Mg₂CaP₂O₈ (No. 147)
functional: DFT (PBEsol)
VRH shear modulus G: 30.46 GPa
VRH-averaged elastic modulus E: 81.82 GPa
elastic constant C11: 135.6 GPa
elastic constant C12: 60.76 GPa
elastic constant C13: 65.94 GPa

VNbSc₂O₈ (No. 38)
functional: MACE-MPA-0 (machine-learned potential)
VRH shear modulus G: 37.65 GPa
VRH-averaged elastic modulus E: 96.90 GPa
frequency of the highest optical mode at Γ in the computed cell: 891.4 cm⁻¹
energy of mixing ΔE_mix (reference states: ScVO₄ and ScNbO₄, both in space group Cmcm): 6.938 meV/atom
isotropic Poisson ratio (VRH): 0.287
aggregate compressional wave velocity V_P: 5.960 km s⁻¹

GaZn₃La₄ (No. 166)
functional: PET-OMat-S (machine-learned potential)
VRH shear modulus G: 20.94 GPa
VRH-averaged elastic modulus E: 54.42 GPa
elastic constant C11: 81.88 GPa
elastic constant C12: 30.84 GPa
elastic constant C13: 22.91 GPa
elastic constant C33: 89.45 GPa

Ga₃In₂PAs₄ (No. 44)
functional: DFT (PBEsol)
VRH shear modulus G: 36.46 GPa
VRH-averaged elastic modulus E: 92.24 GPa
isotropic Poisson ratio (VRH): 0.265
estimated Vickers hardness (empirical correlation): 5.505 GPa
aggregate compressional wave velocity V_P: 4.647 km s⁻¹
shear sound speed (polycrystalline): 2.627 km s⁻¹

Ga₂AlMn₃Sc₆C₃ (No. 12)
functional: PET-OMat-S (machine-learned potential)
VRH shear modulus G: 81.95 GPa
VRH-averaged elastic modulus E: 202.7 GPa
frequency of the highest optical mode at Γ in the computed cell: 783.4 cm⁻¹
energy of mixing ΔE_mix (reference states: Sc₂MnGaC and Sc₂MnAlC, both in space group P4/mmm): -0.741 meV/atom
isotropic Poisson ratio (VRH): 0.237
aggregate compressional wave velocity V_P: 7.176 km s⁻¹

CaYS2 (P4/mmm)
functional: PET-OMat-S (machine-learned potential)
VRH shear modulus G: 47.58 GPa
VRH-averaged elastic modulus E: 117.8 GPa
elastic constant C11: 131.3 GPa
elastic constant C12: 70.90 GPa
elastic constant C13: 22.77 GPa
elastic constant C33: 178.8 GPa

Sc3Rh2Pt (P4/mmm)
functional: SevenNet-0 (machine-learned potential)
VRH shear modulus G: 19.34 GPa
VRH-averaged elastic modulus E: 55.71 GPa
elastic constant C11: 172.5 GPa
elastic constant C12: 146.8 GPa
elastic constant C13: 147.4 GPa
elastic constant C33: 168.7 GPa

Al₂Ga₃InP₆ (No. 25)
functional: DFT (PBEsol)
VRH shear modulus G: 45.98 GPa
VRH-averaged elastic modulus E: 116.2 GPa
isotropic Poisson ratio (VRH): 0.264
estimated Vickers hardness (empirical correlation): 6.942 GPa

HfGe (No. 225)
functional: PET-OMAD-S (machine-learned potential)
VRH shear modulus G: 60.73 GPa
VRH-averaged elastic modulus E: 156.2 GPa
elastic constant C11: 306.1 GPa
elastic constant C12: 29.07 GPa
elastic constant C44: 32.35 GPa
isotropic Poisson ratio (VRH): 0.286

Nb5V3Pd (Imm2)
functional: MACE-MPA-0 (machine-learned potential)
VRH shear modulus G: 42.86 GPa
VRH-averaged elastic modulus E: 119.0 GPa
frequency of the highest optical mode at Γ in the computed cell: 212.9 cm⁻¹
energy of mixing ΔE_mix (reference states: Nb₈Pd and V₈Pd, both in space group I4/mmm): 19.81 meV/atom
isotropic Poisson ratio (VRH): 0.388
aggregate compressional wave velocity V_P: 5.349 km s⁻¹

Ca₃BaSb₂O (No. 107)
functional: HSE06 hybrid DFT
VRH shear modulus G: 26.02 GPa
VRH-averaged elastic modulus E: 63.71 GPa
elastic constant C11: 89.58 GPa
elastic constant C12: 29.09 GPa
elastic constant C13: 23.53 GPa
elastic constant C33: 41.51 GPa

Fe5Pt2PdNi2 (P4mm)
functional: EAM (force field)
VRH shear modulus G: 44.01 GPa
VRH-averaged elastic modulus E: 121.7 GPa
elastic constant C11: 242.4 GPa
elastic constant C12: 121.2 GPa
elastic constant C13: 167.8 GPa
elastic constant C33: 172.5 GPa

NiCo₃Ge₈ (No. 5)
functional: PET-OMat-S (machine-learned potential)
VRH shear modulus G: 56.51 GPa
VRH-averaged elastic modulus E: 146.4 GPa
isotropic Poisson ratio (VRH): 0.295
aggregate compressional wave velocity V_P: 5.041 km s⁻¹
shear sound speed (polycrystalline): 2.717 km s⁻¹
θ_D from the mean sound velocity: 368.1 K

SnCr₄Nb₄ (No. 44)
functional: PET-OMat-S (machine-learned potential)
VRH shear modulus G: 56.66 GPa
VRH-averaged elastic modulus E: 153.2 GPa
frequency of the highest optical mode at Γ in the computed cell: 295.7 cm⁻¹
energy of mixing ΔE_mix (reference states: Nb₈Sn and Cr₈Sn, both in space group I4/mmm): 56.33 meV/atom
isotropic Poisson ratio (VRH): 0.352
aggregate compressional wave velocity V_P: 5.508 km s⁻¹

ZrBaO₃ (No. 140)
functional: r2SCAN meta-GGA
remark: doubtful: two programs disagree under PBEsol
VRH shear modulus G: 95.63 GPa
VRH-averaged elastic modulus E: 238.9 GPa
elastic constant C44: 84.62 GPa
isotropic Poisson ratio (VRH): 0.249
aggregate compressional wave velocity V_P: 6.809 km s⁻¹
shear sound speed (polycrystalline): 3.936 km s⁻¹
expt.: ZrBaO3 (Pm-3m): shear modulus 97.2 GPa (polycrystal, 96% dense, 298 K), Young's modulus 240.5 GPa (polycrystal, 96% dense, 298 K), Poisson's ratio 0.237 (polycrystal, 96% dense, 298 K)

Pb₂SnGe₂Si (No. 8)
functional: SevenNet-l3i5 (machine-learned potential)
remark: doubtful: it relaxed to a cell whose proportions differ from the given one's by over 8%
VRH shear modulus G: 10.71 GPa
VRH-averaged elastic modulus E: 29.91 GPa
frequency of the highest optical mode at Γ in the computed cell: 341.3 cm⁻¹
energy of mixing ΔE_mix (reference states: SnGe₄Si and SnPb₄Si, both in space group Cm): 34.03 meV/atom
isotropic Poisson ratio (VRH): 0.396
aggregate compressional wave velocity V_P: 3.136 km s⁻¹